r²SCAN+rVV10 gives VPt2Se6 (space group C2/m) a density of states within about 0.2 eV of the Fermi level of 0.365 states/eV per atom, a spin polarisation near the Fermi level of 45.86 % and a largest spin moment on one atom of 1.693 μB.
rev-vdW-DF2 predicts that ordered Ge0.25Si1.75C (space group P3m1) has a density of states within about 0.4 eV of the Fermi level of 0.206 states/eV per atom.
r²SCAN gives Zn8S5Se3 (space group P3m1) (+1% uniaxial strain along [1-100]) a mean transverse strain of -0.271 %.
PBE predicts that C2 Ge1 Pb3 (space group P63mc) has a formation energy of 1.2 eV per atom.
HSE06@PBE gives a freestanding sheet of Bi2 S3 a calculated smallest direct gap of 2.041 eV.
PBE predicts that Eu1 Mg1 (space group Pm-3m) (-2% uniaxial strain along [001]) has a calculated band gap of 0.0 eV.
PBEsol predicts that a freestanding sheet of Au1 H1 O2 (remark: doubtful) has an ionization potential of 6.4 eV.
PBE0@PBE gives cubic BaZrO3 (space group Pm-3m) a calculated band gap of 5.7 eV. In the lab, BaZrO3 (Pm-3m) shows a band gap of 5.0 eV (perovskite, powder, optical spectroscopy).
rSCAN gives Ge1 O4 Zr1 (space group P-4m2) (on the lattice of ZrTiO4) a calculated smallest direct gap of 1.146 eV.
PBEsol gives Al4PAs2Sb (space group Pmm2) a longitudinal speed of sound in a polycrystal of 5.773 km/s, a transverse speed of sound in a polycrystal of 3.234 km/s and an elastic Debye temperature of 373.1 K.
r²SCAN gives InGa2BAs4 (space group P3m1) a volume of 22 Å³ per atom.
LDA gives Ag1 Na3 O1 (space group Pm-3m) (-1.6% biaxial strain in the (001) plane) an energy relative to the unstrained cell of 2.689 meV/atom and a mean in-plane stress, positive in tension of -1.439 GPa.
PBEsol predicts that Ag1 In5 Te8 (space group C2) (at 1 GPa) has a lattice constant a of 8.683 Å, a lattice constant b of 12.24 Å, a lattice constant c of 8.702 Å, a density of 6.113 g/cm³, a mean distance to the nearest neighbour of 2.765 Å and a shortest distance from In to its first shell of neighbours of 2.755 Å.
PBE predicts that Fe2 Mn1 Ni7 Pt2 (space group Pmmm) (+1% uniaxial strain along [001]) has a lattice constant a of 3.634 Å, a lattice constant b of 3.650 Å, a lattice constant c of 11.00 Å, a density of 11.01 g/cm³, a mean distance to the nearest neighbour of 2.541 Å and a shortest distance from Ni to its first shell of neighbours of 2.507 Å.
PBEsol gives theta-TaN a lowest optical phonon at the zone centre (negative if imaginary) of 532.5 cm⁻¹.
PET-OMAD-S (machine-learned potential) gives ordered Sn1.5Ge0.5SiN4 (space group C2) a volume of 12 Å³ per atom.